Computed values

Formula & Space group & Theory & Result & expt. \\
\hline
cubic ruthenium diselenide & - & vdW-DF2 & a-axis lattice constant 6.226 angstrom & a = 5.921 Å (pyrite) \\
cubic cadmium difluoride & - & r2SCANh & a-axis lattice constant 5.376 angstrom & a = 5.393 Å (fluorite, 298 K) \\
potassium mercuricyanide & Fd-3m & revPBE+D3 & a-axis lattice constant 12.989 angstrom & a = 12.8 Å (spinel) \\
L21 NbNi2Sn & - & rev-vdW-DF2 & a-axis lattice constant 6.163 angstrom & a = 6.162 Å (AlCu2Mn type, powder) \\
BaI4O12Pd & P1 & BLYP & a-axis lattice constant 6.259 angstrom; cell length b 7.741 angstrom; cell length c 8.442 angstrom; unit cell angle ∠(b, c) 105.55 deg; lattice parameter β 96.06 deg; lattice angle γ 112.20 deg & - \\
γ-CsPbI3 & Pnma & r2SCAN+D4 & a-axis lattice constant 9.047 angstrom; cell length b 12.504 angstrom; cell length c 8.456 angstrom & a = 8.864, b = 12.484, c = 8.578 Å (295 K, diffraction, on the paper's own axes) \\
alpha-P4S3 & Pnma & DFT-LDA & a-axis lattice constant 9.999 angstrom; cell length b 9.224 angstrom; cell length c 13.254 angstrom & a = 10.456, b = 9.548, c = 13.625 Å (diffraction, on the paper's own axes) \\
Hf3Si2 & P4/mbm & r2SCANh & a-axis lattice constant 6.993 angstrom; cell length c 3.673 angstrom & a = 7, c = 3.671 Å (U3Si2 type) \\
Na2O12Se4Zn3 & C2/c & r2SCAN+D3 & a-axis lattice constant 11.960 angstrom; cell length b 6.687 angstrom; cell length c 14.462 angstrom; lattice parameter β 90.50 deg & - \\
Y2Mo4O15 & P21/c & hybrid DFT (HSE06) & a-axis lattice constant 6.919 angstrom; cell length b 9.575 angstrom; cell length c 10.637 angstrom; lattice parameter β 104.80 deg & a = 6.811, b = 9.583, c = 10.512 Å (monoclinic, single crystal, 293 K, single-crystal X-ray diffraction, on the paper's own axes) \\
Br6TeTl2 & P4/mnc & r2SCAN0 & a-axis lattice constant 7.420 angstrom; cell length c 11.066 angstrom & a = 7.468 Å (X-ray powder diffraction) \\
Fe2P-type dipalladium silicide & - & DFT (PBEsol) & a-axis lattice constant 6.453 angstrom; cell length c 3.467 angstrom & a = 6.49, c = 3.43 Å (C22) \\
SrMgF4 & P21 & rVV10 & a-axis lattice constant 7.528 angstrom; cell length b 17.042 angstrom; cell length c 7.852 angstrom; lattice parameter β 104.98 deg & - \\
Ag2NbP2S8 & Pnma & vdW-DF2 & a-axis lattice constant 12.623 angstrom; cell length b 27.683 angstrom; cell length c 7.070 angstrom & a = 12.219, b = 26.372, c = 6.752 Å (diffraction, on the paper's own axes) \\
B2 RuGa & Pm-3m & RPBE & a-axis lattice constant 3.048 angstrom & a = 3.01 Å (diffraction) \\
Na2Ga2GeS6 & Fdd2 & DFT (PBE) & a-axis lattice constant 12.655 angstrom; cell length b 22.980 angstrom; cell length c 7.458 angstrom & a = 12.405, b = 22.73, c = 7.274 Å (293 K, diffraction, on the paper's own axes) \\
F6GdK3 & P2_1/c & DFT (PBEsol) & a-axis lattice constant 6.323 angstrom; cell length b 6.579 angstrom; cell length c 10.918 angstrom; lattice parameter β 124.18 deg & a = 6.376, b = 6.592 Å (single crystal, single-crystal X-ray diffraction, on the paper's own axes) \\
ottemannite ditin trisulfide & Pnma & PBE+D3 & a-axis lattice constant 8.788 angstrom; cell length b 3.785 angstrom; cell length c 13.818 angstrom & a = 8.878, b = 3.751, c = 14.02 Å (diffraction, on the paper's own axes) \\
Cu2Sc & I4/mmm & optB88-vdW & a-axis lattice constant 3.311 angstrom; cell length c 8.278 angstrom & - \\
Al2Ca3O12Si3 & Ia-3d & BLYP & a-axis lattice constant 12.045 angstrom & a = 11.851 Å (grossular, synthetic end member) \\
CsHoTe3Zn & Cmcm & HSEsol & a-axis lattice constant 4.350 angstrom; cell length b 16.830 angstrom; cell length c 11.496 angstrom & a = 4.376, b = 16.721, c = 11.582 Å (153 K, X-ray diffraction, on the paper's own axes) \\
helvine (Be3Mn4O12SSi3) & - & r2SCAN+rVV10 & a-axis lattice constant 8.237 angstrom & a = 8.291 Å (helvite) \\
rhombohedral bismuth iron oxide & - & DFT (r2SCAN) & a-axis lattice constant 5.575 angstrom; cell length c 13.854 angstrom & a = 5.58, c = 13.857 Å (powder X-ray diffraction) \\
Heusler Pd2ZrAl & Fm-3m & B3LYP & a-axis lattice constant 6.497 angstrom & a = 6.394 Å (polycrystal, powder X-ray diffraction) \\
Ca3Ga3TaSi2O14 & P321 & optB86b-vdW & a-axis lattice constant 8.118 angstrom; cell length c 4.996 angstrom & a = 8.107, c = 4.982 Å (single crystal, single-crystal X-ray diffraction) \\
CuGa3K2Se6 & C2/c & vdW-DF3-opt2 & a-axis lattice constant 11.053 angstrom; cell length b 11.070 angstrom; cell length c 20.739 angstrom; lattice parameter β 97.73 deg & - \\
D03 triiron aluminide & - & AM05 & a-axis lattice constant 5.658 angstrom & a = 5.78 Å (face-centred cubic) \\
Y3Fe5O12 & Ia-3d & revPBE & a-axis lattice constant 12.511 angstrom & a = 12.38 Å (garnet, undoped) \\
UB4 & P4/mbm & DFT (PBE) & a-axis lattice constant 7.019 angstrom; cell length c 3.946 angstrom & a = 7.075, c = 3.979 Å (UB4 type, X-ray diffraction) \\
tin hexaselenohypodiphosphate & P2_1/c & PBE0 & a-axis lattice constant 6.868 angstrom; cell length b 7.967 angstrom; cell length c 11.973 angstrom; lattice parameter β 124.36 deg & a = 6.81, b = 7.679, c = 11.706 Å (diffraction structure determination, on the paper's own axes) \\
Cs2Hg6S7 & P4_2nm & r2SCAN+rVV10 & a-axis lattice constant 14.006 angstrom; cell length c 4.173 angstrom & a = 13.958, c = 4.159 Å (tetragonal) \\
europous oxide & Fm-3m & vdW-DF3-opt2 & a-axis lattice constant 5.006 angstrom & a = 5.143 Å (rock-salt) \\